First-principles data

Task: estimate the r2SCAN+U result for CuTiO3 [P-1].
Answer: total magnetic moment per atom 0.0 Bohr magnetons per atom

Task: estimate the DFT (r2SCAN) result for HfTiSiN4(001) surface [P4122].
Answer: surface energy 1.6 J m-2

Q: What does DFT (r2SCAN) give for the (10-13) surface of CaWN2 [P63/mmc]?
A: The surface energy is 2.0 J m-2.

Q: What does r2SCAN+rVV10 give for 1T-ZrTe2 [P-3m1]?
A: The heat of formation is -1.1 eV atom⁻¹.
Experimentally, it has a formation enthalpy of -1.016 eV/atom (powder, 298.15 K, fluorine combustion calorimetry).

Task: estimate the DFT (r2SCAN) result for TmPdAs [Pnma].
Answer: mass density 10.46 g/cm3, E_hull (compound itself excluded from the hull) 9 meV atom⁻¹ and electronic density of states at the Fermi level N(EF) 0.02 per eV per atom

Q: What does DFT (r2SCAN) give for V3Ag [P4/nmm]?
A: The mass density is 7.34 g/cm3, the E_hull (compound itself excluded from the hull) is 66 meV atom⁻¹, the cohesive energy is 4.13 eV atom⁻¹ and the electronic density of states at the Fermi level N(EF) is 0.80 per eV per atom.

Task: estimate the DFT (r2SCAN) result for CaSb2O4 [P21/m].
Answer: heat of formation -2.0 eV atom⁻¹

Task: estimate the DFT (r2SCAN) result for OsRh7Ge4 [Pm].
Answer: total magnetic moment per atom 0.0 Bohr magnetons per atom

Q: What does DFT (r2SCAN) give for SrH2Te2O8 [C2/c]?
A: The cell volume per atom is 14 Å³/atom.

Task: estimate the DFT (r2SCAN) result for MgGe(BO3)2 [R-3].
Answer: cell volume per atom 9 Å³/atom

Task: estimate the DFT (r2SCAN) result for CaMgAl2Si2N6 [P21].
Answer: shear elastic modulus 109 GPa and tensile modulus 273 GPa

Task: estimate the r2SCAN+rVV10 result for K2TlBiSe3(111) surface [P213].
Answer: surface energy 0.3 J m-2

Q: What does DFT (r2SCAN) give for the (110) surface of EuB2O4 [C2/c]?
A: The surface energy is 0.6 J m-2.

Q: What does DFT (r2SCAN) give for NiFe2AsTe2 [Cmcm]?
A: The heat of formation is -0.1 eV atom⁻¹.

Q: What does r2SCAN+rVV10 give for Sb2TeSe3 [P21/m]?
A: The bulk modulus K is 25 GPa.

Task: estimate the DFT (r2SCAN) result for Heusler TiMnCo2(110) surface.
Answer: surface energy 2.5 J m-2

Q: What does DFT (r2SCAN) give for a H interstitial (H_i) in Lu3Zr13C14 [Pm-3m]?
A: The Eb of one added H atom is 1.40 eV, the volume occupied by a single inserted H atom is -1.1 Å³ and the ΔM_tot of the cell on adding one H atom is 0.00 Bohr magnetons.

Q: What does DFT (r2SCAN) give for Be2GeSiN4(110) surface [I-42m] (remark: may be polar)?
A: The surface energy is 3.1 J m-2.

Q: What does DFT (r2SCAN) give for the (10-1) surface of SmEr3S6 [P21/m]?
A: The surface energy is 0.8 J m-2.

Q: What does DFT (r2SCAN) give for LaY2In3O9 [P63cm]?
A: The total magnetic moment per atom is 0.0 Bohr magnetons per atom.

Q: What does r2SCAN+rVV10 give for Cs2Cu2SnSe2S2 [C2/c]?
A: The shear elastic modulus is 7 GPa and the tensile modulus is 19 GPa.

Q: What does hybrid DFT (HSE06) give for ThSnSe3 [Cmcm]?
A: The computed band-gap energy is 0.8 eV.

Task: estimate the r2SCAN+rVV10 result for TlO(OH) [Pnma].
Answer: computed band-gap energy 0.6 eV

Q: What does DFT (r2SCAN) give for Mn2Fe2Rh5Hg3 [Pmmm]?
A: The Wulff-averaged surface energy is 0.75 J m-2, the largest {hkl} Wulff area fraction is 67 %, the Wulff shape flatness is 3.98, the elongation ratio of the Wulff shape is 1, the equilibrium crystal shape (ECS) sphericity Ψ is 0.67 and the formation energy E_f of 5 nm NPs is -0.082 eV atom⁻¹.